Simulation summary

Q: What does r2SCAN+rVV10 give for Ta4PdPb [P4/nmm, No. 129]?
A: The cell volume per atom is 19 Å³/atom.

Task: estimate the r2SCAN result for Na2SrO2 [P-3m1, No. 164].
Answer: static εr 10

Task: estimate the HSE06 result for Na2PSe2S [C2/m].
Answer: calculated energy gap 2.9 eV

Q: What does r2SCAN give for Zr4ON [I41md, No. 109]?
A: The heat of formation is -1.7 eV per atom.

Q: What does a learned potential, on a structure that the potential relaxed and DFT didn't give for Sc6Ir16Si7 [Fm-3m, No. 225]?
A: The volume after relaxation with a machine-learning interatomic potential instead of DFT is 14.79 Å³/atom, the MLIP formation energy (MLIP-relaxed structure, no DFT relaxation) is -0.806 eV per atom and the ML-potential decomposition energy (negative if stable, structure relaxed by the potential and not by DFT) is 78 meV atom⁻¹.

Q: What does r2SCAN+rVV10 give for GaSbSiSe2 [P63mc]?
A: The cell volume per atom is 28 Å³/atom.

Q: What does r2SCAN give for Sc37Si30S7 [C2/m, No. 12]?
A: The heat of formation is -1.1 eV per atom.

Task: estimate the r2SCAN result for the (010) surface of MgZnSe4 [P21/c].
Answer: ionization potential 5.4 eV

Task: estimate the revTPSS result for ε-TaN [P-62m, No. 189].
Answer: heat of formation -1.2 eV per atom
In experiments on TaN (hexagonal), the formation enthalpy is -251 kJ/mol, or -1.3 eV/atom (298 K).

Q: What does r2SCAN give for MgBe4N3 [P-31m]?
A: The cell volume per atom is 8 Å³/atom.

Task: estimate the r2SCAN result for Ge2Se3S [P2].
Answer: heat of formation -0.3 eV per atom

Q: What does r2SCAN give for Ti3Ru3PtAu [P2/m, No. 10]?
A: The modulus of rigidity (G) is 80 GPa and the tensile modulus is 215 GPa.

Q: What does HSE06 give for Mg2ZnO3 [P4/mmm, No. 123]?
A: The calculated energy gap is 4.2 eV.

Q: What does r2SCAN+U give for K7Mo3O13 [Cmc21, No. 36]?
A: The heat of formation is -2.0 eV per atom.

Task: estimate the r2SCAN+D4 result for Tb4Y6Te15 [C2/m, No. 12].
Answer: mass density 5.85 g/cm3 and signed distance to the hull of all other phases (positive above) 49 meV atom⁻¹

Q: What does r2SCAN give for a (20-21) slab of YHf2 [P6/mmm, No. 191]?
A: The work function Φ is 3.0 eV.

Task: estimate the r2SCAN+rVV10 result for 4Hb-TaSe2 [P63/mmc].
Answer: cell volume per atom 22 Å³/atom
In the lab, it shows a volume of 21.67 Å³/atom (diffraction).

Task: estimate the r2SCAN result for a (001) slab of Ni4Hg2Ga3 [I4/mmm, No. 139] (NM calculation).
Answer: work function Φ 4.3 eV

Task: estimate the r2SCAN result for Ta2Co2GaAs [I-42d, No. 122].
Answer: cell volume per atom 15 Å³/atom

Task: estimate the evGW0 from r2SCAN result for Mg2Si2As3P [C2, No. 5].
Answer: smallest direct gap from eigenvalue self-consistent GW0 2.20 eV

Q: What does HSEsol give for Na3Ca12Bi4Se3Br9 [Pm-3n, No. 223]?
A: The cell volume per atom is 30 Å³/atom.

Task: estimate the r2SCANh result for CaAlSi2 [P-3m1, No. 164].
Answer: magnetization M 0.0 μB per atom

Task: estimate the r2SCAN result for Nd2NiGe3 [Imm2, No. 44].
Answer: cell volume per atom 21 Å³/atom

Task: estimate the r2SCAN result for a (20-3) slab of Na2Ba4(O2)5 [C2/m, No. 12].
Answer: surface energy per unit area 0.3 J/m²

Q: What does r2SCAN give for YWSbO6 [P2/c, No. 13]?
A: The calculated energy gap is 3.3 eV.

Task: estimate the BEEF-vdW result for orthorhombic perovskite GdRhO3 (remark: the magnetic order is undecided).
Answer: largest atomic magnetic moment 6.80 Bohr magnetons, magnetisation μ0M 0.00 T and min(E_non-FM) − EFM -1 meV per magnetic atom

Q: What does r2SCAN+rVV10 give for LiPdH [P4/mmm, No. 123]?
A: The cell volume per atom is 10 Å³/atom.

Q: What does r2SCAN+U give for Ca4V2O9 [P-1, No. 2]?
A: The heat of formation is -3.0 eV per atom.

Q: What does r2SCAN+rVV10 give for 3R-GaSe?
A: The cell volume per atom is 25 Å³/atom.
In experiments on GaSe (P63/mmc), the volume is 24.13 Å³/atom (diffraction).

Q: What does r2SCAN give for the (001) surface of Zr3Ge2O10 [I41/a]?
A: The surface energy per unit area is 1.2 J/m².

Q: What does r2SCAN give for Mo6Os7Ir2N3 [P-62m, No. 189]?
A: The calculated energy gap is 0.0 eV.

Task: estimate the r2SCAN result for Ir3Ga [Pm-3m, No. 221].
Answer: mass density 18.86 g/cm3, crystal binding energy relative to isolated atoms 6.10 eV per atom and density of states at the Fermi energy 1.16 per eV per atom